Calculated properties

Compound & Space group & System & Functional & Remark & Result & lab value \\
\hline
tetragonal SnFe$_4$Ti$_2$C & P4/mmm, tetragonal & at 10 GPa & LDA & - & Fermi-level density of states 0.219 states/eV per atom & - \\
HfZrSiGe & Pm & +1% biaxial strain in the (001) plane & LDA & - & computed electronic band gap 0.0 eV & - \\
Sn$_3$GeSe$_4$ & - & atomically thin sheet & PBE & doubtful & electron affinity (EA) 3.4 eV & - \\
trigonal Ga$_5$InSbAs$_5$ & P3m1, trigonal & - & HSE06 & - & computed lowest direct bandgap 0.436 eV & - \\
tetragonal CuBS$_2$ & I$\bar{4}$2d, tetragonal & +1% biaxial strain in the (001) plane, other dimensions held & PBEsol & - & mean nearest-neighbour distance 2.026 Å; shortest S nearest-neighbour distance 1.949 Å; maximum distance from S to its first-shell neighbors 1.949 Å & - \\
monoclinic AlGaO$_3$ & Cm, monoclinic & -0.8% uniaxial strain along [001] & PBEsol & - & unit-cell edge length a 12.12 Å; cell length b 2.980 Å; unit-cell edge length c 5.675 Å; theoretical density 4.824 g cm⁻³; mean nearest-neighbour distance 1.824 Å; shortest Ga nearest-neighbour distance 1.822 Å & - \\
monoclinic CSi$_3$ & Cm, monoclinic & - & r²SCAN & - & density of electronic states g(E) within roughly 0.4 eV on either side of the Fermi level 0.214 states/eV per atom & - \\
monoclinic Ni$_4$SiGe$_3$ & Pm, monoclinic & - & rSCAN & - & density of electronic states g(E) within roughly 0.2 eV on either side of the Fermi level 0.265 states/eV per atom & - \\
orthorhombic MoWTa$_2$P$_4$ & Pmm2, orthorhombic & - & PET-OMAD-S (machine-learned potential) & - & ΔE$_f$ -0.8 eV per atom & - \\
orthorhombic Pb$_2$ZrTiO$_6$ (lead zirconate titanate 50/50) & Pmm2, orthorhombic & - & MACE-MPA-0 (machine-learned potential) & doubtful: it relaxed to a cell whose proportions differ from the given one's by over 8%; without LO-TO splitting & top zone-centre optical mode 739 1/cm & - \\
Cu3CoNi2P3 & Amm2 & - & PBE & - & ΔE$_f$ -0.3 eV per atom & - \\
rhombohedral Pb$_2$SSe & R$\bar{3}$m, rhombohedral & - & PBEsol0 & - & computed electronic band gap 1.2 eV & PbS0.5Se0.5 (alloy, Fm-3m): band gap 0.33 eV (300 K) \\
Sc5InN6 & Cmmm & -0.75% biaxial strain in the (100) plane & PBE & - & maximum distance from In to its first-shell neighbors 2.339 Å; perpendicular strain ε$_⊥$ along the (100) normal 0.494 % & - \\
cubic strontium zirconium trioxide & - & - & PBEsol & - & cell volume per atom 14 Å³/atom & SrZrO3 (Pnma): volume 13.79 Å³/atom (diffraction) \\
cubic PbSe (lead monoselenide) & Fm$\bar{3}$m, cubic & at 4 GPa & r²SCAN & - & computed lowest direct bandgap 0.486 eV & PbSe (rocksalt, Fm-3m) at ambient pressure: smallest direct gap 0.29 eV (300 K) \\
rhombohedral TiBi$_2$PbO$_6$ & R3, rhombohedral & +2% biaxial strain in the (0001) plane, other dimensions held & PBEsol & - & mean nearest-neighbour distance 2.111 Å; shortest O nearest-neighbour distance 1.897 Å; maximum distance from O to its first-shell neighbors 2.676 Å & - \\
cubic MgNi$_2$Ge & Fm$\bar{3}$m, cubic & - & MACE-MPA-0 (machine-learned potential) & - & polycrystalline longitudinal sound velocity 4.915 km s⁻¹; shear sound speed (polycrystalline) 2.155 km s⁻¹; θ$_D$ from the mean sound velocity 307.9 K & - \\
Heusler MnRu2Si & Fm-3m & - & PBE & - & net spin moment 0.8 Bohr magnetons per atom & - \\
TaPtAs2Cl2 & Pm & - & LDA & - & ΔE$_f$ -0.6 eV per atom & - \\
monoclinic GaInCu$_2$O$_4$ & C2/m, monoclinic & - & AM05+U & - & m$_e$* 0.37 m0 & - \\
rock-salt sodium fluoride & Fm$\bar{3}$m, cubic & - & GW (G0W0 from LDA) & - & computed lowest direct bandgap 10.77 eV & band gap 11.6 eV (NaCl structure) \\
tetragonal In$_2$BAlN$_4$ & I$\bar{4}$, tetragonal & -1% biaxial strain in the (001) plane & PBEsol & - & computed electronic band gap 1.5 eV & - \\
tetragonal GeScGaTe$_4$ & I$\bar{4}$m2, tetragonal & - & PBE & - & ΔE$_f$ -0.4 eV per atom & - \\
AlN (aluminium nitride) & - & - & PBE+D3(BJ)-ATM & - & cell volume per atom 10 Å³/atom & volume 10.43 Å³/atom (diffraction) \\